Calculated properties

Task: estimate the MEAM (force field) result for alpha-Zr [P6_3/mmc].
Answer: volume 23.2 Å³ per atom
Experimentally, it has a volume of 23.28 Å³/atom (diffraction).

Q: What does DFT (PBEsol) give for Zr2HfC3 [P-3m1] (on the lattice of Zr2TiC3)?
A: The density of states within about 0.2 eV of the Fermi level is 0.142 states/eV per atom, the Drude plasma energy (mean over directions) is 3.358 eV, the Drude plasma energy (along c) is 3.430 eV, the resistivity times mean free path, ρλ (mean over directions) is 29.35 10⁻¹⁶ Ω m², the resistivity times mean free path, ρλ (in the basal plane) is 30.24 10⁻¹⁶ Ω m² and the resistivity times mean free path, ρλ (along c) is 27.72 10⁻¹⁶ Ω m².

Task: estimate the DFT (PBEsol) result for S2TlY [R-3m] (in the TlBiS2 lattice).
Answer: mean distance to the nearest neighbour 2.873 Å and mean distance from the Y site to its 6 nearest neighbours 2.760 Å

Q: What does DFT (PBEsol) give for TiMo3 [P2/m]?
A: The density of states within about 0.2 eV of the Fermi level is 0.795 states/eV per atom, the mean Fermi velocity is 4.673 10⁵ m/s, the shear modulus (Hill average) is 89.67 GPa, the Young's modulus (Hill average) is 238.7 GPa, the Drude plasma energy (mean over directions) is 6.603 eV and the resistivity times mean free path, ρλ (mean over directions) is 7.170 10⁻¹⁶ Ω m².

Task: estimate the r2SCAN meta-GGA result for B6P [R-3m] (remark: doubtful).
Answer: hole mass (harmonic mean over directions) 0.584 m_e

Q: What does DFT (PBE) give for stishovite (O2Si) [P4_2/mnm] (at p = 4 GPa)?
A: The hole mass (harmonic mean over directions) is 1.265 m_e.

Q: What does Stillinger-Weber (force field) give for CdSeTe2Zn2 [I-4m2] (remark: without LO-TO splitting)?
A: The top optical phonon is 302 cm⁻¹.

Task: estimate the WC result for Al2Hf3MoN2 [P3m1] (remark: doubtful: it includes the strain energy of another functional's geometry).
Answer: energy of formation -0.94 eV per atom